First-principles data

When K3AsP2 [C2/c] (-0.8% uniaxial strain along [100]) is calculated with PET-MAD-S 1.6 (machine-learned potential), the volume is 33.0 Å³/atom.
When Zn₂AuCaGe [I4mm] is calculated with DFT (r2SCAN), the volume is 19.3 Å³/atom.
In experiments on unstrained Ag2SiO3 (P212121), the volume is 13.35 Å³/atom (diffraction). We ran SevenNet-l3i5 (machine-learned potential) on Ag₂SiO₃ [P2₁2₁2₁] ((001) biaxial strain, ε = +0.75%) and found that its volume is 14.1 Å³/atom.
We ran DFT (r2SCAN) on CoV₇ [Pm3̄] and found that its volume is 12.9 Å³/atom.
We ran DFT (r2SCAN) on ordered HgS₀.₂Se₀.₂Te₀.₆ [R3m] and found that its volume is 32.5 Å³/atom.
We ran DFT-PBEsol on W₂NbTa₃C₃ [P3m1] and found that its volume is 13.2 Å³/atom.
As measured, BiLi5O5 (Cm) has a volume of 10.52 Å³/atom (diffraction). We ran DFT (r2SCAN) on BiLi₅O₅ [C2/m] and found that its volume is 10.5 Å³/atom.
When MgAg2SiSe4 [I-42m] is calculated with DFT (r2SCAN), the volume is 25.1 Å³/atom.
In the lab, unstrained In3S4 (Fd-3m) shows a volume of 22.02 Å³/atom (diffraction). When In₃S₄ [Fd3̄m] ((001) biaxial strain, ε = +2%) is calculated with DFT (r2SCAN), the volume is 24.3 Å³/atom.
When AgV₂O₆ [P1̄] is calculated with PET-OMat-S (machine-learned potential), the volume is 14.6 Å³/atom.
When Ag₂SrSiTe₄ [I222] is calculated with DFT-PBEsol, the volume is 29.2 Å³/atom.
We ran rev-vdW-DF2 on ordered Hg₀.₄Zn₀.₆Te [I4̄m2] ((001) biaxial strain, ε = -1.5%) and found that its volume is 31.2 Å³/atom.